First-principles data

Mg7Si4O14(OH)2 (C2, no. 5) was studied in r²SCAN+rVV10 (remark: in the model cell's axes, which needn't be the real crystal's), where its elastic modulus C11 equals 274 GPa, its elastic modulus C12 equals 70.4 GPa, its elastic modulus C13 equals 92.8 GPa, its elastic modulus C33 equals 297 GPa, its elastic modulus C44 equals 95.5 GPa and its elastic modulus C66 equals 89.8 GPa. MgIn2S4 (Imma, no. 74) was studied in PBE (remark: in the model cell's axes, which needn't be the real crystal's), where its elastic modulus C11 equals 114 GPa, its elastic modulus C12 equals 32.3 GPa, its elastic modulus C13 equals 56.0 GPa, its elastic modulus C33 equals 85.2 GPa, its elastic modulus C44 equals 37.1 GPa and its elastic modulus C66 equals 14.5 GPa. Bi2MnTe4 (R-3m, no. 166) was studied in BLYP (remark: it relaxed far from the starting structure; from a calculation that gave no moduli), where its elastic modulus C11 equals 32.2 GPa, its elastic modulus C12 equals 11.7 GPa, its elastic modulus C13 equals 0.0 GPa, its elastic modulus C33 equals 0.0 GPa, its elastic modulus C44 equals 0.0 GPa and its elastic modulus C66 equals 10.3 GPa. Within RPBE, rhombohedral Sb2Te3 (remark: it relaxed far from the starting structure; from a calculation that gave no moduli) is found to have an elastic modulus C11 of 43.8 GPa, an elastic modulus C12 of 9.6 GPa, an elastic modulus C13 of 0.4 GPa, an elastic modulus C33 of 1.4 GPa, an elastic modulus C44 of 0.0 GPa and an elastic modulus C66 of 17.1 GPa. BaSO4 (Pnma, no. 62) was studied in AM05 (remark: from a calculation that gave no moduli), where its elastic modulus C11 equals 86.4 GPa, its elastic modulus C12 equals 41.3 GPa, its elastic modulus C13 equals 35.2 GPa, its elastic modulus C33 equals 96.0 GPa, its elastic modulus C44 equals -2.0 GPa and its elastic modulus C66 equals 17.4 GPa. Within r²SCAN0, bcc Cs (remark: from a calculation that gave no moduli) is found to have an elastic modulus C11 of 1.7 GPa, an elastic modulus C12 of 2.1 GPa, an elastic modulus C13 of 2.1 GPa, an elastic modulus C33 of 1.7 GPa, an elastic modulus C44 of 1.4 GPa and an elastic modulus C66 of 1.4 GPa. In the lab, Cs (Im-3m) shows a C11 of 2.6 GPa (bcc, C' extrapolated to 4.2 K from 63-78 K data), a C12 of 2.06 GPa (cubic, single crystal, 78 K) and a C44 of 1.5 GPa (bcc, 298 K). CoFe2O4 (Imma) was studied in PBE (remark: in the model cell's axes, which needn't be the real crystal's), where its elastic modulus C11 equals 271 GPa, its elastic modulus C12 equals 119 GPa, its elastic modulus C13 equals 136 GPa, its elastic modulus C33 equals 228 GPa, its elastic modulus C44 equals 59.0 GPa and its elastic modulus C66 equals 46.2 GPa. body-centered cubic Li was studied in LDA (remark: from a calculation that gave no moduli), where its elastic modulus C11 equals 15.6 GPa, its elastic modulus C12 equals 14.7 GPa, its elastic modulus C13 equals 14.7 GPa, its elastic modulus C33 equals 15.6 GPa, its elastic modulus C44 equals 11.3 GPa and its elastic modulus C66 equals 11.3 GPa. Experiment gives Li (Im-3m) a C11 of 13.5 GPa (cubic, single crystal, 298 K, adiabatic), a C12 of 11.44 GPa (bcc, single crystal, 298 K) and a C44 of 10.8 GPa (bcc, single crystal, 78 K, adiabatic). alpha-Mg3Bi2 (P-3m1) was studied in vdW-DF2 (remark: from a calculation that gave no moduli), where its elastic modulus C11 equals 48.9 GPa, its elastic modulus C12 equals 25.5 GPa, its elastic modulus C13 equals 12.1 GPa, its elastic modulus C33 equals 54.8 GPa, its elastic modulus C44 equals 3.0 GPa and its elastic modulus C66 equals 11.7 GPa. CsSCN (Pnma, no. 62) was studied in BLYP (remark: it relaxed far from the starting structure; from a calculation that gave no moduli), where its elastic modulus C11 equals 10.9 GPa, its elastic modulus C12 equals 0.3 GPa, its elastic modulus C13 equals 5.3 GPa, its elastic modulus C33 equals 9.7 GPa, its elastic modulus C44 equals 1.0 GPa and its elastic modulus C66 equals -4.4 GPa. Within BEEF-vdW, MgFe2O4 (Imma) (remark: in the model cell's axes, which needn't be the real crystal's) is found to have an elastic modulus C11 of 251 GPa, an elastic modulus C12 of 87.2 GPa, an elastic modulus C13 of 110 GPa, an elastic modulus C33 of 233 GPa, an elastic modulus C44 of 87.3 GPa and an elastic modulus C66 of 54.6 GPa. Within BLYP, rhombohedral BiFeO3 (R3c) (remark: from a calculation that gave no moduli) is found to have an elastic modulus C11 of 172 GPa, an elastic modulus C12 of 75.7 GPa, an elastic modulus C13 of 25.6 GPa and an elastic modulus C33 of 99.6 GPa. When it is measured, the C11 is 215 GPa (by acoustic pump-probe spectroscopy, on a single crystal). Within SCAN, Mn3Sn (P63/mmc, no. 194) (remark: in the listed cell's axes, as a mean over any domains of the calculated Cmcm structure) is found to have an elastic modulus C11 of 93.9 GPa, an elastic modulus C12 of -7.5 GPa, an elastic modulus C13 of 28.7 GPa, an elastic modulus C33 of 158 GPa, an elastic modulus C44 of 49.1 GPa and an elastic modulus C66 of 50.7 GPa. When it is measured, the C13 is 18.1 GPa (hexagonal kagome, antiferromagnetic, single crystal, 300 K, resonant ultrasound spectroscopy), the C33 is 165.3 GPa (hexagonal kagome, antiferromagnetic, single crystal, 300 K, resonant ultrasound spectroscopy), the C44 is 52 GPa (hexagonal kagome, antiferromagnetic, single crystal, 300 K, resonant ultrasound spectroscopy) and the C66 is 50.8 GPa (hexagonal kagome, antiferromagnetic, single crystal, 300 K, resonant ultrasound spectroscopy). Within r²SCAN, rocksalt AgBr (Fm-3m, no. 225) is found to have an elastic modulus C11 of 66.5 GPa, an elastic modulus C12 of 34.8 GPa, an elastic modulus C13 of 34.8 GPa, an elastic modulus C33 of 66.5 GPa, an elastic modulus C44 of 7.4 GPa and an elastic modulus C66 of 7.4 GPa. Measurements on it find a C11 of 56.3 GPa (rock-salt, single crystal, 300 K), a C12 of 33.8 GPa (single crystal, 293 K, ultrasonic) and a C44 of 7.2 GPa (bromyrite, single crystal, 299 K). KCN (Pmmn) was studied in RPBE (remark: in the model cell's axes, which needn't be the real crystal's), where its elastic modulus C11 equals 21.0 GPa, its elastic modulus C12 equals 4.5 GPa, its elastic modulus C13 equals 11.0 GPa, its elastic modulus C33 equals 29.5 GPa, its elastic modulus C44 equals 1.0 GPa and its elastic modulus C66 equals 4.9 GPa. Within r²SCAN, Re3B (Cmcm) (remark: from a calculation that gave no moduli) is found to have an elastic modulus C11 of 619 GPa, an elastic modulus C12 of 280 GPa, an elastic modulus C13 of 278 GPa, an elastic modulus C33 of 595 GPa, an elastic modulus C44 of -19.0 GPa and an elastic modulus C66 of 242 GPa. Within revTPSS, 2H-GaS (remark: it relaxed far from the starting structure; from a calculation that gave no moduli) is found to have an elastic modulus C11 of 89.1 GPa, an elastic modulus C12 of 21.0 GPa, an elastic modulus C13 of 0.4 GPa, an elastic modulus C33 of 1.1 GPa, an elastic modulus C44 of 0.2 GPa and an elastic modulus C66 of 34.0 GPa. In experiments on it, the C11 is 155 GPa (β, neutron scattering), the C12 is 33 GPa, the C13 is 14.3 GPa (single crystal), the C33 is 35.8 GPa (β, single crystal, Brillouin scattering), the C44 is 8.1 GPa (β, single crystal, Brillouin scattering) and the C66 is 44.3 GPa (Brillouin scattering by Polian et al.). 2H-SnS2 (P-3m1) was studied in PBE (remark: from a calculation that gave no moduli), where its elastic modulus C11 equals 99.1 GPa, its elastic modulus C12 equals 24.3 GPa, its elastic modulus C13 equals 0.8 GPa, its elastic modulus C33 equals 1.9 GPa, its elastic modulus C44 equals 0.4 GPa and its elastic modulus C66 equals 37.4 GPa. As measured, it has a C33 of 39 GPa (2H (also labelled 1T), trigonal berndtite, single crystal, 295 K, rho*v_L^2 from time-domain Brillouin scattering velocity). orthorhombic Sb2S3 was studied in B3LYP (remark: from a calculation that gave no moduli), where its elastic modulus C11 equals 5.1 GPa, its elastic modulus C12 equals 3.9 GPa, its elastic modulus C13 equals 3.1 GPa, its elastic modulus C33 equals 14.1 GPa, its elastic modulus C44 equals 13.7 GPa and its elastic modulus C66 equals -1.9 GPa. Within r²SCAN+D3, blythite (Mn5Si3O12) (remark: D3 may have made this false; in the listed cell's axes, as a mean over any domains of the calculated I4_1/a structure) is found to have an elastic modulus C11 of 225 GPa, an elastic modulus C12 of 129 GPa, an elastic modulus C13 of 129 GPa, an elastic modulus C33 of 225 GPa, an elastic modulus C44 of 48.2 GPa and an elastic modulus C66 of 48.2 GPa. 1T-TiSe2 was studied in BLYP (remark: it relaxed far from the starting structure; from a calculation that gave no moduli), where its elastic modulus C11 equals 52.3 GPa, its elastic modulus C12 equals 11.5 GPa, its elastic modulus C13 equals 0.0 GPa, its elastic modulus C33 equals 0.0 GPa, its elastic modulus C44 equals 0.0 GPa and its elastic modulus C66 equals 20.4 GPa. Measurements on TiSe2 (P-3m1) find a C11 of 120 GPa (trigonal, single crystal, inelastic neutron scattering), a C12 of 42 GPa (trigonal, single crystal, inelastic neutron scattering), a C33 of 39 GPa, a C44 of 14.3 GPa and a C66 of 39 GPa (trigonal, single crystal, inelastic neutron scattering). Within LDA, FeGe(OH)6 (P1, no. 1) (remark: in the model cell's axes, which needn't be the real crystal's) is found to have an elastic modulus C11 of 208 GPa, an elastic modulus C12 of 59.3 GPa, an elastic modulus C13 of 59.2 GPa, an elastic modulus C33 of 233 GPa, an elastic modulus C44 of 46.9 GPa and an elastic modulus C66 of 56.1 GPa. barite-type BaCrO4 was studied in HSE06 (remark: from a calculation that gave no moduli), where its elastic modulus C11 equals 83.0 GPa, its elastic modulus C12 equals 39.6 GPa, its elastic modulus C13 equals 40.8 GPa, its elastic modulus C33 equals 97.8 GPa, its elastic modulus C44 equals -3.6 GPa and its elastic modulus C66 equals 12.7 GPa. rhombohedral Sb was studied in B3LYP (remark: it relaxed far from the starting structure; from a calculation that gave no moduli), where its elastic modulus C11 equals 34.2 GPa, its elastic modulus C12 equals 6.8 GPa, its elastic modulus C13 equals 0.0 GPa, its elastic modulus C33 equals 0.1 GPa, its elastic modulus C44 equals 0.0 GPa and its elastic modulus C66 equals 13.7 GPa. Experiment gives Sb (R-3m) a C11 of 99.4 GPa (single crystal, 298 K), a C12 of 34.5 GPa (single crystal, 295 K), a C13 of 27 GPa (trigonal, single crystal, 298 K), a C33 of 45 GPa (single crystal, 295 K), a C44 of 39.5 GPa (single crystal, 298 K) and a C66 of 34.2 GPa (single crystal, 298 K).